Computed values

InGa2P3 (I-4m2, #119) (under biaxial strain of +2.25% in the (110) plane) was studied in GFN1-xTB (tight binding), where its atomic volume equals 23.9 Å³/atom.
Within WC, PdNi (R-3m, #166) (under biaxial strain of +1% in the (0001) plane) is found to have an atomic volume of 13.0 Å³/atom.
CaHgIn10 (P6/mmm, #191) was studied in r²SCAN, where its atomic volume equals 28.7 Å³/atom.
CdS (P6_3mc, #186) was studied in PBE, where its atomic volume equals 26.1 Å³/atom. In experiments on CdS (F-43m), the volume is 24.81 Å³/atom (diffraction).
Within PBE, In3Al2As3Sb2 (R3m, #160) is found to have an atomic volume of 29.8 Å³/atom.
Within r2SCAN+rVV10, W6Mo (Fmmm, #69) (+0.75% [010] uniaxial strain) is found to have an atomic volume of 15.7 Å³/atom.
RbKAs2F12 (P-1, #2) was studied in PBEsol, where its atomic volume equals 15.2 Å³/atom.
HfNbSe4 (P2/m, #10) (at 4 GPa) was studied in r2SCAN+D3(BJ), where its atomic volume equals 21.4 Å³/atom.
Within MS2, cubic HfO2 (Fm-3m) (at 6 GPa) is found to have an atomic volume of 10.5 Å³/atom. Experiment gives HfO2 (Fm-3m) at ambient pressure a volume of 11.15 Å³/atom (diffraction).
TeSe (P3_221, #154) (under biaxial strain of -0.8% in the (0001) plane) was studied in PET-OMat-S+D3(BJ) (machine-learned potential), where its atomic volume equals 28.0 Å³/atom.
Within PBE+D3(BJ), Al2AsP (R3m) is found to have an atomic volume of 21.5 Å³/atom.
Within PBE+D3(BJ), NbSe2Br2 (C2/m) is found to have an atomic volume of 25.1 Å³/atom. In experiments on NbSe2Br2 (C2/m), the volume is 25.58 Å³/atom (293 K, diffraction).
Within LDA, rocksalt GeSe is found to have an atomic volume of 21.0 Å³/atom. In the lab, GeSe (Pnma) shows a volume of 22.91 Å³/atom (diffraction).
Within MACE-MPA-0 (machine-learned potential), CaMoO3 (Cmcm, #63) (remark: doubtful: it relaxed to a cell whose proportions differ from the given one's by over 8%) is found to have an atomic volume of 12.4 Å³/atom. Experimentally, CaMoO3 (Pnma) has a volume of 11.84 Å³/atom (diffraction).
Within r²SCAN, CuO (P4_2/mmc, #131) is found to have an atomic volume of 10.7 Å³/atom. In the lab, CuO (C2/c) shows a volume of 9.85 Å³/atom (diffraction).
Within PET-OMAD-S (machine-learned potential), SrSnTi2Se6 (P4/mmm, #123) (at 1.5 GPa) is found to have an atomic volume of 23.5 Å³/atom.